Simulation summary

formula  space group  case  measured  functional  remark  calculated band gap [eV]
TaNbO5  Pmn21  -  -  HSE06@PBE  -  4.1
HfSiO4  Cmmm  (010) surface, 9.8 Å film  bulk HfSiO4 (amorphous): band gap 6.0 eV  DFT (r2SCAN)  -  1.7
WMoSe2S2  P3m1  -  WMoSe2S2 (alloy, P63/mmc): optical gap 1.74 eV (nanostructure, UV-Vis absorbance)  PBE+D3(BJ)  -  0.7
indium antimonide  -  (110) face, 13.8 Å slab  bulk InSb (cubic, F-43m): band gap 0.18 eV (300 K)  DFT-PBEsol  -  0.5
LiAgTe  F-43m  (110) surface, 11.5 Å film  -  PBE+D3(BJ)  -  1.1
half-Heusler YAuSn  -  (110) face, 4.7 Å slab  -  HSE06@PBE  -  0.6
zirconium titanate  -  (100) film, roughly 10 Å in thickness, outermost O sites occupied by S  -  hybrid DFT (HSE06)  -  3.8
Ag2 Au4 Cu1 Ni1 Sn4  C2/m  -  -  DFT (LDA)  -  0.0
Ag2 Al2 Cu1  Immm  (010) face, 3.9 Å slab  -  DFT-PBE  -  0.0
Ga1 Sb1 Ti1  Fdd2  (100) face, 3.9 Å slab  -  rev-vdW-DF2  -  0.0
C4 Hf2 Mo1 Zr1  C2/m  (010) face, 6.5 Å slab  -  DFT-PBE  -  0.0
δ-WN  P-6m2  -  -  LDA+SOC  -  0.0
rock-salt lead telluride  Fm-3m  -  band gap 0.31 eV (cubic, 298 K)  HSEsol  -  1.1
In2AlAs3  I-4m2  (100) surface, 8.5 Å film  -  RPBE+D3  -  1.1
Ba2AlNbO6  P4/mmm  -  -  PBE0@PBE  -  3.1
Ge1 Mg2 O6 Sn1  Cm  -  -  HSE06@PBE  -  2.0
Al1 As2 Ga2 In1 Sb2  Pm  -  -  DFT-PBEsol  doubtful: the gap is so narrow that the bands may be crossed or inverted  0.1
S2 Se1 Zn3  P3m1  -  -  PBE+D3(BJ)  -  1.6
Cd1 Mg3 S3 Se1  Pmm2  -  -  HSE06@PBE  -  3.0
Al3 As2 Ga3 P1 Sb3  P31m  -  -  HSE06@PBE  -  0.7
HfNbNO3  P21  (100) surface, 5.0 Å film  -  DFT (r2SCAN)  -  2.7
germanium diiodide  R-3m  -  GeI2 (P-3m1): band gap 2.59 eV (optical measurement)  HSE06@PBE  -  2.6
zinc rhodium oxide  Fd-3m  -  band gap 2.1 eV (normal spinel, approximate; ligand-field gap)  DFT (r2SCAN)  -  1.4
indium phosphide  -  -  band gap 1.42 eV (zincblende)  hybrid DFT (HSE06)  -  1.6